DFT results

At the PET-MAD-S 1.6 (machine-learned potential) level, palladosilicide (Pd₂Si) (uniaxial strain ∥ [11̄00]: -1.2%) shows a mean atomic volume of 14.1 Å^3/atom. As measured, unstrained Pd2Si (P-62m) has a volume of 13.94 Å³/atom (diffraction).